DFT results

Q: What does PET-OMat-S (machine-learned potential) give for the (100) surface of Lu2Au2In in P4/mbm (11.6 Å film)?
A: The surface energy is 1.2 J/m².

Q: What does DFT (LDA) give for a 2D sheet of ordered MoS$_{1.5}$Se$_{0.5}$ in Pmc2$_{1}$ (3 layers) (remark: doubtful)?
A: The ionization potential is 5.8 eV.

Q: What does DFT-r2SCAN give for I$_{\mathrm{Te}}$ in Y$_{3}$SnTe$_{2}$ in Immm (10% I)?
A: The lattice constant a is 4.400 Å, the lattice constant b is 6.181 Å, the lattice constant c is 13.22 Å, the mean distance from the doped site to its 6 nearest neighbours is 3.259 Å and the change in volume per atom is 0.313 %.

Q: What does DFT-HSE06 give for LiNbO2 in P63/mmc?
A: The calculated widest gap near the Fermi level is 2.424 eV and the calculated gap between filled and empty levels is 2.424 eV.

Q: What does PET-OMat-S (machine-learned potential) give for the (10$\bar{1}$0) facet of ZrPd$_{4}$Al$_{3}$ in R$\bar{3}$m (6.3 Å film)?
A: The surface energy is 1.5 J/m².

Q: What does DFT-r2SCAN give for C$_{\mathrm{B}}$ in RuB$_{2}$ in Pmmn (1 in 16)?
A: The substitution energy is 2.0 eV.

Task: estimate the DFT-HSE06 result for a film, in (101) orientation, of Ta$_{4}$PtNi (about 8 Å thick, with Co for the outermost Ni).
Answer: calculated band gap 0.0 eV

Q: What does TASK give for the (11$\bar{2}$0) facet of MgAcReO$_{6}$ in P312 (10.5 Å film)?
A: The electron affinity is 5.0 eV.

Q: What does DFT-r2SCAN give for Ga$_{\mathrm{Si}}$ (site 1 of 3) in Nb$_{2}$W$_{3}$Si$_{3}$C$_{8}$ in P3m1 (16.7% Ga)?
A: The lattice constant a is 3.204 Å, the lattice constant c is 22.31 Å and the change in volume per atom is 1.284 %.

Task: estimate the DFT-PBEsol result for the (11$\bar{2}$0) facet of YPt$_{2}$Al in R$\bar{3}$m (8.7 Å film).
Answer: work function 4.3 eV

Task: estimate the DFT-PBEsol result for BaSr3Cu4O6 in P1.
Answer: energy of mixing from Ba2Cu2O3 and Sr2Cu2O3 in the C2/m structure 4.062 meV/atom

Task: estimate the r²SCAN+rVV10 result for Co$_{\mathrm{Zn}}$ in monoclinic ZnWO$_{4}$ (1 in 8).
Answer: substitution energy 1.0 eV

Task: estimate the DFT-r2SCAN result for V$_{\mathrm{Ti}}$[0] (next to 10 Pd and 2 Ti) in Ti$_{3}$Pd$_{5}$ in Ibam (32-atom cell).
Answer: mean outward shift of the defect site's first shell of neighbours -0.005 Å and largest shift of a host atom 0.212 Å

Q: What does SG4 give for TiNbMo4 in Cmmm (remark: doubtful: it includes the strain energy of another functional's geometry)?
A: The formation energy is -0.1 eV per atom.

Task: estimate the DFT-r2SCAN result for V$_{\mathrm{Ag}}$[0] in Sc$_{4}$Ag$_{2}$ZnAl in R$\bar{3}$m (32-atom cell, from the pure elements).
Answer: formation energy 1.4 eV

Q: What does DFT-HSE06 give for Zn$_{\mathrm{i}}$[0] in La$_{2}$PtZn$_{3}$Ga$_{4}$ in P$\bar{4}$m2 (30-atom cell)?
A: The density of states within about 0.4 eV of the Fermi level is 0.289 states/eV per atom.

Q: What does DFT-PBEsol give for Sn$_{\mathrm{Al}}$ (next to 4 As) in Ga$_{5}$Al$_{2}$P$_{3}$As$_{4}$ in P1 (1 in 4)?
A: The calculated widest gap near the Fermi level is 0.936 eV and the calculated gap between filled and empty levels is 0.000 eV.

Q: What does DFT-PBEsol give for CoNiAg14 in Cmmm?
A: The Poisson's ratio (Hill average) is 0.363, the longitudinal speed of sound in a polycrystal is 4.081 km/s, the transverse speed of sound in a polycrystal is 1.893 km/s and the elastic Debye temperature is 252.5 K.

Q: What does DFT-PBEsol give for Mo substituting for Cr in Rb3CrO8 in I-42m (1 in 4)?
A: The substitution energy is -0.1 eV.

Task: estimate the HISS result for V2TiO5 in Cmcm.
Answer: calculated band gap 3.0 eV

Task: estimate the mBEEF result for Cr$_{\mathrm{Fe}}$[0] in CrFe$_{4}$Rh in F$\bar{4}$3m (24-atom cell) (remark: doubtful).
Answer: density of states within about 0.4 eV of the Fermi level 0.875 states/eV per atom, spin polarisation near the Fermi level 9.34 %, net spin moment of the cell 56.47 μB and largest spin moment on one atom 3.470 μB

Q: What does DFT-r2SCAN give for V$_{\mathrm{Al}}$[0] (site 1 of 2) in AlB$_{2}$P$_{3}$ in P3m1 (36-atom cell)?
A: The mean outward shift of the defect site's first shell of neighbours is -0.270 Å and the largest shift of a host atom is 0.343 Å.

Q: What does DFT-r2SCAN give for La$_{2}$PtGa in P2$_{1}$/m?
A: The formation energy is -0.9 eV per atom.

Q: What does DFT-PBEsol give for rhombohedral LaFeO$_{3}$ (remark: doubtful)?
A: The formation energy is -2.5 eV per atom.
Experimentally, LaFeO3 (Pnma) has a formation enthalpy of -1351 kJ/mol (compiled experimental thermochemistry).